CsEr2Ag3Te5 (Cmcm): calculated and measured properties

### Volume
| source | value | notes |
|---|---|---|
| r²SCAN+rVV10 | 30.53 Å³/atom | calculated |
| HSEsol | 30.01 Å³/atom | calculated |
| experiment | 30.75 Å³/atom | 293 K, diffraction |